Simulation summary

## rhombohedral LiTiS2 (R-3m)
r2SCAN meta-GGA results
volume: 16 Å³/atom
experimental value: LiTiS2 (P-3m1): volume 16.03 Å³/atom (diffraction)

## (001)-oriented tetragonal La2O2Te surface (I4/mmm)
r2SCAN meta-GGA results
remark: may be polar
surface energy: 1.6 J/m2

## orthorhombic ordered CuSiAs1.5P0.5 (Cmm2)
r2SCAN meta-GGA results
magnetic moment: 0.0 μB/atom

## monoclinic Ge(TeO3)2 (P2_1/c)
G0W0@r2SCAN results
calculated least direct gap by G0W0, before the exciton: 6.20 eV

## Si13As9 (P2/m), temperature: 300
r2SCAN meta-GGA results
lattice thermal conductivity in its best direction at 300 K by the Boltzmann equation in r2SCAN: 50.07 W/(m K)
mean lattice thermal conductivity with one isotope of each element at 300 K by the Boltzmann equation in r2SCAN: 24.22 W/(m K)
share of the heat-carrying phonons' scattering that is by four-phonon collisions at 300 K by the Boltzmann equation in r2SCAN: 8.0 %
free path beyond which half of the heat is carried at 300 K by the Boltzmann equation in r2SCAN: 199.6 nm
lattice thermal conductivity along a at 300 K by the Boltzmann equation in r2SCAN: 17.73 W/(m K)
lattice thermal conductivity along b at 300 K by the Boltzmann equation in r2SCAN: 50.07 W/(m K)

## trigonal Na4Cu6O5 (P31c), temperature: 300
Boltzmann equation in PET-MAD, on a structure that the potential relaxed and DFT didn't results
mean lattice thermal conductivity at 300 K by the Boltzmann equation in a learned potential: 0.92 W/(m K)
lattice thermal conductivity in its best direction at 300 K by the Boltzmann equation in a learned potential: 0.92 W/(m K)
lattice thermal conductivity in its worst direction at 300 K by the Boltzmann equation in a learned potential: 0.92 W/(m K)
ratio of the best direction's lattice thermal conductivity to the worst's at 300 K by the Boltzmann equation in a learned potential: 1.00
mean lattice thermal conductivity with one isotope of each element at 300 K by the Boltzmann equation in a learned potential: 0.92 W/(m K)
mean width of the phonons, as a share of their frequency, at 300 K by the Boltzmann equation in a learned potential: 5.28 %

## KAgGeS3 (Pc), gap: HSE06, wavelength: 193, period: 100, width: 30, height: 150
Meep, on r2SCAN with the gap of HSE06 results
wire-grid extinction ratio at 193 nm: 41.5 dB
wire-grid transmittance at 193 nm: 26 %

## LiTa3O8 (C2/c)
Boltzmann equation in the hybrid HSE06 results
share of the lattice thermal conductivity that is tunnelling between modes at 300 K by the Boltzmann equation in HSE06: 19.56 %
ratio of the best direction's lattice thermal conductivity to the worst's at 300 K by the Boltzmann equation in HSE06: 1.36
lattice thermal conductivity in its worst direction at 300 K by the Boltzmann equation in HSE06: 2.52 W/(m K)
mean width of the phonons, as a share of their frequency, at 300 K by the Boltzmann equation in HSE06: 4.15 %
mean lattice thermal conductivity in HSE06 at 300 K: 2.8 W/(m K)

## (105)-oriented tetragonal TaBeB surface (I4_1md)
r2SCAN meta-GGA results
surface energy: 3.8 J/m2

## orthorhombic PdBr2 (Pnnm)
r2SCAN meta-GGA results
density: 4.97 g/cm³
energy above competing phases: 24 meV/atom
cohesive energy: 2.66 eV/atom
experimental value: PdBr2 (P21/c): cohesive energy 2.47 eV per atom (heats of formation); PdBr2 (amorphous): density 5.173 g/cm³ (288 K)

## L12 ZrAl3 (Pm-3m)
r2SCAN meta-GGA results
shear modulus: 75 GPa
Young's modulus: 184 GPa
experimental value: ZrAl3 (tetragonal, I4/mmm): Young's modulus 196 GPa

## BaMgThTiO6 (Pc)
r2SCAN with the gap of HSE06, with independent particles results
highest principal long-wave refractive index: 2.11
energy of the single oscillator that stands for its dispersion: 8.9 eV

## rhombohedral Sc2Ga5O10 (R-3m)
DFT (PBEsol) results
shear modulus: 50 GPa
Young's modulus: 127 GPa

## tetragonal Cu2BeSiSe4 (I-42m)
r2SCAN meta-GGA results
density: 5.06 g/cm³
energy above competing phases: 37 meV/atom
cohesive energy: 3.77 eV/atom

## triclinic Li4Al2Ti5Nb4O25 (P1)
r2SCAN meta-GGA results
static dielectric constant: 34

## rhombohedral AgPbZrNbO6 (R3)
r2SCAN meta-GGA results
density: 7.43 g/cm³
energy above competing phases: 64 meV/atom
cohesive energy: 5.88 eV/atom

## rhombohedral GaSiPN4 (R-3)
r2SCAN meta-GGA results
bulk modulus: 232 GPa

## TaSe3 (Pnma)
optB86b-vdW results
formation energy: -0.6 eV/atom

## tetragonal Pr2RuCd4 (P4/nmm)
r2SCAN meta-GGA results
formation energy: -0.3 eV/atom

## cubic Ba2GaNbO6 (Fm-3m)
r2SCAN meta-GGA results
formation energy: -2.9 eV/atom

## rhombohedral SnTa2O6 (R3m)
HSE06 hybrid DFT results
calculated least direct gap: 3.84 eV
calculated band gap with spin-orbit coupling: 3.74 eV

## cubic BF3 (Pm-3m)
r2SCAN meta-GGA results
volume: 8 Å³/atom
experimental value: BF3 (P-1): volume 14.54 Å³/atom (diffraction)

## orthorhombic Sc3Si5 (Fdd2)
r2SCAN meta-GGA results
ratio of the second-greatest to the greatest of the three principal plasma energies: 0.84
share of sunlight that a flat surface absorbs: 43 %
transmittance of daylight through a film 10 nm thick: 19 %
plasmonic quality −ε1/ε2 at 633 nm: 0.00
reflectance at 633 nm: 54 %
contrast of the reflectance between polarisations at 633 nm: 1 points

## (20-1)-oriented monoclinic SnAs surface (C2/m)
r2SCAN+rVV10 results
surface energy: 0.2 J/m2

## WMo2Tc (Fm-3m), (210) surface
r2SCAN meta-GGA results
work function: 4.0 eV

## rhombohedral Cs8AuIn8Ga3 (R-3c)
r2SCAN meta-GGA results
density: 4.66 g/cm³
energy above competing phases: 3 meV/atom
cohesive energy: 2.12 eV/atom

## HfTi3O8 (P-4m2)
r2SCAN+U results
shear modulus: 53 GPa
Young's modulus: 146 GPa

## tetragonal LuSc5Au6Sb8 (I-4), temperature: 600, bands: hse06, carriers: electrons, doping: 19
perturbation theory (r2SCAN) results
electronic permittivity, as AMSET was given it: 27.1

## orthorhombic K4Li2WNiAs4 (I222)
r2SCAN+rVV10 results
density: 4.23 g/cm³
energy above competing phases: 31 meV/atom
cohesive energy: 3.25 eV/atom

## CaCo2B6 (Immm)
r2SCAN meta-GGA results
magnetic moment: 0.0 μB/atom

## cubic Nb6AlAs (Pm-3)
r2SCAN meta-GGA results
remark: the magnetic order is undecided
magnetic moment: 0.1 μB/atom

## Hf2TiC3 (P-3m1)
r2SCAN meta-GGA results
resistivity at 300 K of a square wire 8 nm wide in r2SCAN: 46.1 μΩ cm